Simulation summary

crystal; symmetry; experiment; functional; remark; result
iridium(III) iodide; R-3; IrI3 (C2/m): band gap = 1.49 eV (powder, 295 K, diffuse reflectance); HSE; -; "calculated least direct gap 2.44 eV; calculated band gap with spin-orbit coupling 2.19 eV; calculated least direct gap with spin-orbit coupling 2.26 eV"
LaAg3Al2; Cmcm; -; r²SCAN; -; "quadrupole coupling size (Al) 2.62 MHz; highest NQR line (Al) 0.716 MHz"
Ba2AuSn; P21/m; -; r²SCAN; -; volume 37.2 Å³ per atom
EuGeBr4; C2; -; r2SCAN+rVV10; -; "mean Bader charge (Eu) 1.53 e; mean Bader charge (Ge) 0.99 e; mean Bader charge (Br) -0.63 e"
Sc2MgPd4Sn; R-3m; -; r²SCAN; metallic, and in good metals electrons carry most of the heat; "bulk over shear modulus 2.92; longitudinal sound speed 4.77 km/s; transverse sound speed 2.31 km/s; mean sound speed 2.60 km/s; Debye temperature 300 K; minimum lattice thermal conductivity 0.79 W/(m K)"
Sc2ZrO; Cmmm; -; r²SCAN; -; "nearest neighbours (Sc–O) 2.15 Å; nearest neighbours (Zr–O) 2.54 Å; nearest neighbours (Zr–Zr) 3.15 Å"
C6H8N2O; P21/c; -; r2SCAN+rVV10 shifted to the HSE06 gap; -; "refractive index at 589 nm (along b) 1.69; refractive index at 589 nm (at 34° from c) 1.71; refractive index at 589 nm (at 30° from a) 1.94"
ScInCrCl6; C2; -; r2SCAN+U+rVV10 shifted to the HSE06 gap; -; "refractive index at 589 nm (at 25° from a) 1.88; refractive index at 589 nm (along b) 1.91; refractive index at 589 nm (at 28° from c) 1.93"